First-principles data

formula; space group; theory; remark; maximum zone-center phonon frequency (no LO-TO splitting) [1/cm]; experimental value
ZrGeSe3S; Cmc2_1; r2SCAN+rVV10; without LO-TO splitting; 417; -
CaRh6As4; P-6m2; r²SCAN; without LO-TO splitting; 266; -
fergusonite GdNbO4; -; GGA-PBEsol; without LO-TO splitting; 791; -
V2O5; Cc; r²SCAN; without LO-TO splitting; 1080; V2O5 (layered V2O5 (PDF 41-1426), Pmmn): highest zone-centre phonon 996 cm⁻¹ (powder, operando Raman spectroscopy)
inverse perovskite Ti3InC; -; r²SCAN; without LO-TO splitting; 640; -
HfSnO4; Cmmm; r²SCAN; without LO-TO splitting; 778; -
BaGaGeH; P3m1; r²SCAN; without LO-TO splitting; 1207; -